Benchmark for CeMg2Si2-type BaPd2As2

### Lattice constant a
| source | value | notes |
|---|---|---|
| expt. | 4.344 Å | CeMg2Si2-type, primitive tetragonal, powder XRD |
| expt. | 4.346 Å | CeMg2Si2 type |
| PBEsol | 4.328 Å | calculated |
| PBE | 4.412 Å | calculated |
| r2SCAN | 4.375 Å | calculated |